At the DFT (LDA) level, an isolated sheet of MnS2 (remark: not the ground state) shows a total magnetic moment per atom of 0.9 Bohr magnetons per atom.

At the DFT-PBEsol level, MgFeS2O8 (C2/m) (1 + 1 superlattice) shows a total magnetic moment per atom of 0.3 Bohr magnetons per atom.

At the rev-vdW-DF2 level, an isolated sheet of CoCl2 shows a total magnetic moment per atom of 1.0 Bohr magnetons per atom.

According to DFT-PBEsol, Y2Fe2CuNi6Pt (P-6m2, hexagonal) ((2+2) SL) has a total magnetic moment per atom of 0.6 Bohr magnetons per atom.

According to DFT-PBEsol, a sheet of FeBr2 (two layers, turned 180°, Br over a deeper Br) has a total magnetic moment per atom of 1.3 Bohr magnetons per atom.

In experiments on CoPt (P4/mmm), the net moment is 1.2 μB/atom. According to DFT-PBE, L10 CoPt (P4/mmm, tetragonal) ((1+1) SL) has a total magnetic moment per atom of 1.1 Bohr magnetons per atom.

At the DFT (LDA) level, TiVCo4Sn2 (P4/mmm, tetragonal) ((1+1) SL) shows a total magnetic moment per atom of 0.5 Bohr magnetons per atom.

According to DFT-PBEsol, CoCu (P4/nmm, tetragonal) ((2+2) SL) has a total magnetic moment per atom of 0.8 Bohr magnetons per atom.

According to DFT-PBEsol, MgVAs2 (P63/mmc, hexagonal) has a total magnetic moment per atom of 0.2 Bohr magnetons per atom.

According to DFT-PBE, Pd2Fe2CoPtNi2 (Pmmm, orthorhombic) ((1+1) SL) has a total magnetic moment per atom of 1.3 Bohr magnetons per atom.

According to DFT (LDA), TiVCrN3 (P-3m1, trigonal) has a total magnetic moment per atom of 0.3 Bohr magnetons per atom.

At the DFT-PBE level, Co3SiGe (P3m1, trigonal) ((2+2) SL) shows a total magnetic moment per atom of 0.3 Bohr magnetons per atom.

According to DFT-PBEsol, Mn6Zn2CN (P4/mmm) has a total magnetic moment per atom of 1.0 Bohr magnetons per atom.

At the DFT-PBEsol level, BaSrTiRuO6 (P4mm) (1 + 1 superlattice) (remark: doubtful) shows a total magnetic moment per atom of 0.0 Bohr magnetons per atom.

In the lab, BiFeO3 (perovskite) shows a saturation moment per atom of 0.01 μB (in a saturating field, 5 K, weak ferromagnetism of canted antiferromagnet, epitaxial film, SQUID magnetometry). According to DFT (LDA), BiFeO3 (R3c, rhombohedral) (remark: not the ground state) has a total magnetic moment per atom of 0.7 Bohr magnetons per atom.

At the DFT (r2SCAN) level, VSnSe4 (P2/m, monoclinic) shows a total magnetic moment per atom of 0.2 Bohr magnetons per atom.